Simulation summary

At the DFT-HSE06 level, Mg2LaS3 in P-3m1 (remark: without LO-TO splitting) shows a highest-frequency Γ mode without LO–TO splitting of 366 cm^-1.
At the DFT-HSE06 level, TiPtCu in P4/nmm (remark: without LO-TO splitting) shows a highest-frequency Γ mode without LO–TO splitting of 279 cm^-1.
At the HISS level, Nb2CoSi2 in Immm (remark: without LO-TO splitting) shows a highest-frequency Γ mode without LO–TO splitting of 500 cm^-1.
At the r2SCAN+D4 level, Al2B3N5 in I-4m2 (P = 8 GPa) (remark: without LO-TO splitting) shows a highest-frequency Γ mode without LO–TO splitting of 1172 cm^-1.
At the r2SCAN+D4 level, CaO2 in C2/c ([010] axis strained by +3%, remaining dimensions unchanged) (remark: without LO-TO splitting) shows a highest-frequency Γ mode without LO–TO splitting of 886 cm^-1.
According to DFT-r2SCAN, In3GaAl2Sb6 in Pmm2 (remark: without LO-TO splitting) has a highest-frequency Γ mode without LO–TO splitting of 307 cm^-1.
According to DFT-r2SCAN, Ba2CaSeO6 in Fm-3m (remark: without LO-TO splitting) has a highest-frequency Γ mode without LO–TO splitting of 713 cm^-1.
At the PET-MAD-S 1.6 (machine-learned potential) level, BeCdSi2P4 in I-4 (remark: without LO-TO splitting) shows a highest-frequency Γ mode without LO–TO splitting of 527 cm^-1.
According to DFT-r2SCAN, Ge5SSe3Te in R3m (ε_biax = -1% in the (0001) plane) (remark: without LO-TO splitting) has a highest-frequency Γ mode without LO–TO splitting of 262 cm^-1.
According to DFT-HSE06, Cu3Au-type TiIr3 ((001) plane strained biaxially by +2%, remaining dimensions unchanged) (remark: without LO-TO splitting) has a highest-frequency Γ mode without LO–TO splitting of 183 cm^-1.
At the DFT-r2SCAN level, Mg2Al3GaO8 in Cm (remark: without LO-TO splitting) shows a highest-frequency Γ mode without LO–TO splitting of 792 cm^-1.
At the DFT-r2SCAN level, Ba2MoO4 in I4/mmm (remark: without LO-TO splitting) shows a highest-frequency Γ mode without LO–TO splitting of 566 cm^-1.
At the PET-OMAD-S (machine-learned potential) level, BN in F-43m (+2.4% uniaxial strain along [001]) (remark: without LO-TO splitting) shows a highest-frequency Γ mode without LO–TO splitting of 1029 cm^-1. In experiments on unstrained BN (zinc blende, F-43m), the highest zone-centre phonon is 1055 cm⁻¹ (UV Raman).
According to DFT-r2SCAN, PbSi6C in P3m1 (remark: without LO-TO splitting) has a highest-frequency Γ mode without LO–TO splitting of 616 cm^-1.
At the vdW-DF3-opt1 level, ScNbO4 in F-43m (lattice fixed to that of AlNbO4) (remark: without LO-TO splitting) shows a highest-frequency Γ mode without LO–TO splitting of 1214 cm^-1.
At the DFT-PBEsol level, ScZrV2Sb2 in I4mm (remark: without LO-TO splitting) shows a highest-frequency Γ mode without LO–TO splitting of 293 cm^-1.
According to DFT-PBEsol, BaEu4La in P4/mmm (remark: without LO-TO splitting) has a highest-frequency Γ mode without LO–TO splitting of 93 cm^-1.
At the vdW-DF2 level, HgZn3O4 in P-4m2 (remark: without LO-TO splitting) shows a highest-frequency Γ mode without LO–TO splitting of 471 cm^-1.
According to vdW-DF, KLiGeCl6 in F-43m (remark: without LO-TO splitting) has a highest-frequency Γ mode without LO–TO splitting of 291 cm^-1.
According to PET-OMat-S (machine-learned potential), Li2CoSnS4 in I-42m (remark: without LO-TO splitting) has a highest-frequency Γ mode without LO–TO splitting of 368 cm^-1.
According to DFT-HSE06, MnRh2Sb in Fm-3m (on the lattice of MnCo2Sb) (remark: without LO-TO splitting) has a highest-frequency Γ mode without LO–TO splitting of 283 cm^-1.
At the DFT-PBEsol level, Heusler VNi2Sn in Fm-3m (remark: without LO-TO splitting) shows a highest-frequency Γ mode without LO–TO splitting of 209 cm^-1.
At the rVV10 level, tetradymite-type Sb2SeTe2 (remark: without LO-TO splitting) shows a highest-frequency Γ mode without LO–TO splitting of 168 cm^-1. Measurements on Sb2SeTe2 (R-3m) find a highest zone-centre phonon of 168 cm⁻¹ (rhombohedral tetradymite-type, 300 K, polarised micro-Raman).
According to SevenNet-l3i5 (machine-learned potential), InGa2AlSb4 in P-42m (+1% biaxial strain in the (001) plane) (remark: without LO-TO splitting) has a highest-frequency Γ mode without LO–TO splitting of 256 cm^-1.